First-principles data

## C5N4 (R3c), under 1.5 GPa
rVV10 results
remark: without LO-TO splitting
highest zone-center phonon: 2293 cm-1

## NbMn4Al (F-43m)
MACE-MPA-0 (machine-learned potential) results
remark: without LO-TO splitting
highest zone-center phonon: 262 cm-1

## AlAs3Ga3P (Amm2)
HSE06 results
remark: without LO-TO splitting
highest zone-center phonon: 382 cm-1

## D019 WCo3 (P63/mmc), +3% biaxial strain in the (10-10) plane, other dimensions held
EAM (force field) results
remark: without LO-TO splitting
highest zone-center phonon: 285 cm-1

## C5Ta6 (C2/m)
SevenNet-l3i5 (machine-learned potential) results
remark: without LO-TO splitting
highest zone-center phonon: 660 cm-1

## Ge3SSe2 (C2/m)
PET-OMat-S (machine-learned potential) results
remark: without LO-TO splitting
highest zone-center phonon: 208 cm-1

## Cu2In2Pd2TiZr (P-4m2)
GGA-PBEsol results
remark: without LO-TO splitting
highest zone-center phonon: 221 cm-1

## AsLiO4Zn (I-4)
GGA-PBEsol results
remark: without LO-TO splitting
highest zone-center phonon: 789 cm-1

## Cs2GaH6Na (Fm-3m)
r2SCAN+D3(BJ) results
remark: without LO-TO splitting
highest zone-center phonon: 1416 cm-1

## tungsten diphosphide (WP2) (Cmc2_1), (001) in-plane biaxial strain of -2%
r²SCAN results
remark: without LO-TO splitting
highest zone-center phonon: 556 cm-1
experiment: unstrained WP2 (Cmc21): highest zone-centre phonon = 550 cm⁻¹ (single crystal, Raman scattering)

## Al2RhZr (Cmcm)
PET-OMat-S (machine-learned potential) results
remark: without LO-TO splitting
highest zone-center phonon: 369 cm-1

## Ag2CuTa4 (Cmmm)
PET-OMat-S (machine-learned potential) results
remark: without LO-TO splitting
highest zone-center phonon: 310 cm-1